According to LAK, SrTiO₃ [P4mm] (P = 10 GPa) has a volume of 11.7 Å³/atom. In experiments on SrTiO3 (Pm-3m) at ambient pressure, the volume is 11.91 Å³/atom (diffraction).
According to PET-MAD-S 1.6 (machine-learned potential), GaAlAsSb [R3m] (-1.5% (0001) biaxial strain) has a volume of 25.3 Å³/atom.
At the LDA level, LaYO3 [P3m1] shows a volume of 14.3 Å³/atom.
According to rev-vdW-DF2, PbS [Cmcm] has a volume of 26.0 Å³/atom. Experimentally, PbS (Fm-3m) has a volume of 25.86 Å³/atom (120 K, diffraction).
According to PBE+D3(BJ), TiPt₃SSe₇ [Pm] (remark: doubtful: it relaxed to a cell whose proportions differ from the given one's by over 8%) has a volume of 20.1 Å³/atom.
At the PBE+D3(BJ) level, HfSTe [P-6m2] shows a volume of 24.5 Å³/atom.
At the r2SCAN level, Sr₂ZrRuO₆ [I4/m] (+3% (001) biaxial strain) shows a volume of 13.6 Å³/atom.
According to PET-OMAD-S (machine-learned potential), TiHfCN [Cm] has a volume of 10.8 Å³/atom.
According to PET-OMat-S (machine-learned potential), SrRuO3 [I4/mcm] has a volume of 12.4 Å³/atom. Experiment gives SrRuO3 (Pnma) a volume of 12.08 Å³/atom (diffraction).
According to GFN1-xTB (tight binding), 4H diamond (C) [P6₃/mmc] has a volume of 5.6 Å³/atom. Measurements on C (Fd-3m) find a volume of 5.67 Å³/atom (313 K, diffraction).
At the PBE+D3(BJ) level, IrSe₂ [P-3m1] (-1.2% (0001) biaxial strain) shows a volume of 19.2 Å³/atom. Experimentally, unstrained IrSe2 (Pnma) has a volume of 19.35 Å³/atom (diffraction).
At the PET-OMat-S (machine-learned potential) level, Cu2Al3 [P-3m1] (-1.6% biaxial strain in the (0001) plane) shows a volume of 14.5 Å³/atom.
According to r2SCAN, ordered Cd₀.₅Zn₀.₅S [P3m1] (-3% (0001) biaxial strain) has a volume of 21.5 Å³/atom.
According to PBE+D3(BJ), 1T-SnSe₂ [P-3m1] has a volume of 25.6 Å³/atom. In experiments on SnSe2 (P-3m1), the volume is 25.73 Å³/atom (diffraction).
According to PBE, InAl₂ [Immm] has a volume of 20.5 Å³/atom.
At the PBEsol level, PtCu5 [P4/mmm] shows a volume of 12.0 Å³/atom.
At the PET-OMat-S (machine-learned potential) level, ordered CdS₀.₅Se₀.₅ [P3m1] shows a volume of 28.0 Å³/atom.
According to PET-MAD-S 1.6 (machine-learned potential), Ge₂Sn₂STe₃ [Pmmm] has a volume of 27.8 Å³/atom.
According to LDA, InScO3 [P63/mmc] has a volume of 12.5 Å³/atom.
At the PET-MAD-S 1.6 (machine-learned potential) level, BaFe2S3 [Cmcm] (-1.5% uniaxial strain along [100]) shows a volume of 19.7 Å³/atom. As measured, unstrained BaFe2S3 (Cmcm) has a volume of 21.70 Å³/atom (diffraction).
At the r2SCAN level, YNbO₄ [P-4m2] shows a volume of 11.5 Å³/atom. When YNbO4 (C2/c) is measured, the volume is 12.22 Å³/atom (diffraction).
At the PBEsol level, TiNb [Cmmm] shows a volume of 17.0 Å³/atom.
According to PBE+D3(BJ), Ta₂W₂Se₅Te₃ [P3m1] has a volume of 22.0 Å³/atom.
According to SevenNet-l3i5 (machine-learned potential), GaInBN₃ [P3m1] has a volume of 11.2 Å³/atom.
At the PBEsol level, ZrSi₄C₅ [I-4] shows a volume of 11.4 Å³/atom.
At the LDA level, fcc Mo shows a volume of 15.3 Å³/atom. As measured, Mo (Im-3m) has a volume of 15.58 Å³/atom (diffraction).
According to PBEsol, PtCdS₂ [P4/mmm] has a volume of 17.3 Å³/atom.
According to PBEsol, rhombohedral GeTe has a volume of 26.2 Å³/atom. Experimentally, GeTe (Fm-3m) has a volume of 26.81 Å³/atom (diffraction).
At the PBE+U level, Cu₂BiMn₃O₈ [P31c] shows a volume of 12.4 Å³/atom.
According to PBE, cubic perovskite CsPbCl₃ has a volume of 37.5 Å³/atom. Measurements on it find a volume of 35.22 Å³/atom (diffraction).
According to MACE-MPA-0 (machine-learned potential), CdSnO₃ [R32] has a volume of 13.4 Å³/atom.
According to LDA, HgZnSSe [R3m] (+1.5% biaxial strain in the (0001) plane) has a volume of 23.6 Å³/atom.